| Crystal | Space group | System | Theory | Result | expt. |
|---|---|---|---|---|---|
| tetragonal V2Sr3O7 | I4/mmm | - | r2SCAN+U | theoretical least direct gap 0.89 eV | - |
| orthorhombic FePrO3 | Pnma | - | r2SCAN+U | energy of formation -2.78 eV per atom | formation enthalpy = -1365 kJ/mol (compiled experimental thermochemistry) |
| monoclinic BaAs2P | C2 | - | HSE06 | theoretical band gap 1.02 eV | - |
| Sr3Al2O6 | Pa-3 | - | r2SCAN+rVV10 | bulk modulus 103 GPa | - |
| tetragonal CaLi2P2 | I4/mmm | - | LAK | density 2.23 g/cm³ | - |
| T2-Al2MgC2 | - | - | derived from r2SCAN and from AFQMC on cohesion (with the RPA's size correction) | cohesive energy by AFQMC per volume 0.4348 eV/Å³ | - |
| chalcopyrite silver gallium telluride | - | - | the RPA on a reaction (on r2SCAN's orbitals) | energy to give off solid Te by the RPA 0.47 eV per Te atom | - |
| orthorhombic ZrCuRbS3 | Cmcm | (011) slab | r2SCAN | surface energy 0.47 J/m² | - |
| Ti3GeN2 | P63/mmc | - | PBEsol | density 5.94 g/cm³; energy above competing phases 7 meV/atom; states at Fermi level 0.43 per eV per atom | - |
| hexagonal Ti3Si | P6_3/mmc | (30-31) slab | r2SCAN | work function 4.05 eV | - |
| tetragonal FeMg3O4 | I4/mcm | - | r2SCAN+U | largest atomic moment 3.37 μB; magnetisation 0.00 T; lead of parallel spins over the best other order -75.2 meV per magnetic atom | - |
| orthorhombic perovskite VCaO3 | - | double counting: following, kelvin: 600 | r2SCAN+DMFT at 600 K | magnetic ions' share of the states at the poorer edge of the gap by DMFT, taken as 0 if there is no gap or a wide band sets it 0.00 % | - |
| monoclinic FeLiSi4O10 | P2/c | - | r2SCAN+U | density 2.50 g/cm³; energy above competing phases 27 meV/atom | - |
| orthorhombic Pt5VTi2 | Ibam | u: 5.9, double counting: fixed, bands: r2scan, kelvin: 600 | r2SCAN+DMFT at 600 K with U = 5.9 eV and a fixed double counting | magnetic ions' share of the states at the poorer edge of the gap by DMFT, taken as 0 if there is no gap or a wide band sets it 0.00 % | - |
| cubic Fe4MnHf | F-43m | - | r2SCAN | energy of formation -0.13 eV per atom | - |
| Ca2MnO4 | I4/mmm | - | r2SCAN | shear modulus 98 GPa; Young's modulus 245 GPa | - |
| tetragonal NiTi2B2 | P4/mbm | - | r2SCAN | density 5.65 g/cm³; energy above competing phases 57 meV/atom; cohesive energy 6.04 eV/atom; states at Fermi level 0.55 per eV per atom | - |
| AlV4C3 MAX phase | P6_3/mmc | - | a learned potential, Reuss's bound at 300 K, on a structure that the potential relaxed and DFT didn't | Reuss bulk modulus at 300 K by a learned potential 215.9 GPa | - |
| monoclinic GaInAg2Te2Se2 | C2 | - | AMSET (on r2SCAN's bands) | mobility of electrons in the cell 1136.9 cm²/(V s); mobility of holes in the cell 56.6 cm²/(V s) | - |
| trigonal Be2MgP2 | P-3m1 | - | diffusion Monte Carlo on cohesion (with LDA's fixed nodes) | cohesive energy by diffusion Monte Carlo 3.55 eV per atom | - |
| orthorhombic AlInTeS2 | Cmc2_1 | - | HSE06+D3 | theoretical least direct gap 2.07 eV; density 4.57 g/cm³; energy above competing phases 117 meV/atom | - |
| orthorhombic ScLiSiO4 | Pnma | - | HSE06 | theoretical band gap 6.65 eV | - |
| cubic Rh4YCe | F-43m | - | r2SCAN | net moment 0.00 μB per atom | - |
| cubic ZnMg2Sc | F-43m | - | r2SCAN | density 3.38 g/cm³; energy above competing phases 57 meV/atom; cohesive energy 2.37 eV/atom; states at Fermi level 0.42 per eV per atom | - |